C10H14Cu2I2N4Se2 (P21/c): theory against experiment

### Volume
| source | value | notes |
|---|---|---|
| r2SCAN+rVV10 | 11.7 Å³/atom | calculated |
| measured | 12.27 Å³/atom | 298 K, diffraction |